r2SCAN gives SrCo2H6 [P63/mcm, No. 193] a density ρ of 4.29 g cm⁻³, a formation energy ΔEcp relative to the most competing phases of 9 meV/atom, a cohesive energy per atom of 3.08 eV/atom and a Fermi-level density of states of 0.09 per eV per atom. r2SCAN gives ZrReB [P-62m, No. 189] a formation enthalpy of -0.47 eV/atom. In the lab, Nd2O3 (P-3m1) shows a bulk modulus of 142 GPa (XRD under pressure). r2SCAN+rVV10 gives hexagonal Nd2O3 a bulk elastic modulus of 139 GPa. r2SCAN+rVV10 gives Ti(TeO3)2 [P3] a density ρ of 5.37 g cm⁻³, a formation energy ΔEcp relative to the most competing phases of 55 meV/atom and a cohesive energy per atom of 4.84 eV/atom. r2SCAN+rVV10 gives RbCrSb [P4/nmm, No. 129] a maximum magnetic moment on an individual atom of 3.81 Bohr magnetons, a volume magnetization μ0M of 0.49 T, a Fermi-level spin polarization magnitude of 100 % and an energetic preference for ferromagnetism over the lowest-lying alternative ordering of 4.3 meV per magnetic atom. r2SCAN+rVV10 gives LiAg2Te [Cmcm] a formation enthalpy of -0.35 eV/atom. r2SCAN gives Ta2CuSnAs4 [I-42m] (no spin) a calculated band-gap energy of 0.00 eV. r2SCAN predicts that BaZnBiAs [I4/mmm] has a density ρ of 7.04 g cm⁻³, a formation energy ΔEcp relative to the most competing phases of 42 meV/atom, a cohesive energy per atom of 2.95 eV/atom and a Fermi-level density of states of 0.12 per eV per atom. HSEsol predicts that ordered Al2Te0.5S2.5 [Imm2, No. 44] has a net magnetic moment μ of 0.00 μB per atom. an optimally tuned hybrid (PBE-based) gives tetragonal KN3 a calculated lowest direct band gap minus fundamental band gap from the optimally tuned hybrid of 0.00 eV, an optimally tuned short-range exact-exchange fraction of 43.6 % and a mean-square spread of the Wannier orbital chosen for optimal tuning of 2.37 Å². r2SCAN gives Sc2Au2Pb [P4/mbm, No. 127] a net magnetic moment μ of 0.00 μB per atom. PBE gives TbHfF7 [P21/m, No. 11] (remark: 4f moments left out) a net magnetic moment μ of 0.00 μB per atom. r2SCAN predicts that ScOsSi [P-62m, No. 189] has an atomic volume of 15.3 Å3/atom. HSE06 (with PBE's spin-orbit coupling added) predicts that Rb2HgTe2 [Ibam, No. 72] (gap: HSE06, wavelength: 589, thickness: 500) has a calculated Eg^dir − Eg (with SOC) of 0.12 eV. r2SCAN gives GdO(OH) [Pca21, No. 29] a formation enthalpy of -2.77 eV/atom. PBE predicts that Cs3Au5Zn [P4/mmm, No. 123] (treated as non-magnetic) has a formation enthalpy of -0.17 eV/atom. HSE06 predicts that BaGeH3 [C2/m, No. 12] has a calculated lowest direct bandgap of 1.76 eV, a density ρ of 4.02 g cm⁻³ and a formation energy ΔEcp relative to the most competing phases of 14 meV/atom. r2SCAN predicts that ZrFe4Co8 [I4/mmm, No. 139] has a formation enthalpy of -0.11 eV/atom. r2SCAN+rVV10 gives Rb3CuSnO5 [P21/m, No. 11] a bulk elastic modulus of 40 GPa. r2SCAN+U gives K2Ba2V3F12 [P-3] a formation enthalpy of -3.37 eV/atom. PBE gives LuSF [P63mc] a formation enthalpy of -2.89 eV/atom. PBE predicts that WRe3B5 [P63mc, No. 186] has a density ρ of 14.19 g cm⁻³, a formation energy ΔEcp relative to the most competing phases of 96 meV/atom, a cohesive energy per atom of 7.30 eV/atom and a Fermi-level density of states of 0.26 per eV per atom. HSEsol gives LiInP2Se6 [P-31c, No. 163] a net magnetic moment μ of 0.00 μB per atom. r2SCAN predicts that Ag2HfS3 [C2/c, No. 15] has a density ρ of 6.82 g cm⁻³, a formation energy ΔEcp relative to the most competing phases of 90 meV/atom and a cohesive energy per atom of 4.37 eV/atom. HSE06+D3 predicts that BeSnF4 [P21/m] has a calculated lowest direct bandgap of 5.93 eV, a density ρ of 3.94 g cm⁻³ and a formation energy ΔEcp relative to the most competing phases of 0 meV/atom. r2SCAN gives SrNi5Si2P [Cmcm, No. 63] a density ρ of 6.27 g cm⁻³, a cohesive energy per atom of 4.85 eV/atom and a Fermi-level density of states of 0.41 per eV per atom. RPBE against the same mixture predicts that CsRbO [F-43m] (compare: mixture) has a RPBE formation energy with respect to the mixture of competing phases of 73 meV/atom. r2SCAN predicts that Lu3Y2AgAu4 [R-3m, No. 166] has a density ρ of 11.94 g cm⁻³, a formation energy ΔEcp relative to the most competing phases of 18 meV/atom, a cohesive energy per atom of 4.58 eV/atom and a Fermi-level density of states of 0.48 per eV per atom. HSE06 gives LiMg2Si [Fm-3m, No. 225] a formation enthalpy of -0.02 eV/atom. Measurements on CrB (tetragonal, I41/amd) find a density of 6200 kg/m³. r2SCAN predicts that tetragonal CrB [I41/amd, No. 141] (treated as non-magnetic) has a density ρ of 6.36 g cm⁻³, a cohesive energy per atom of 5.26 eV/atom and a Fermi-level density of states of 0.48 per eV per atom. rev-vdW-DF2 predicts that ordered RbI0.25Br0.75 [Im-3m, No. 229] has a formation enthalpy of -1.71 eV/atom. r2SCAN predicts that KCuSe4 [P212121, No. 19] has a calculated band-gap energy of 1.15 eV.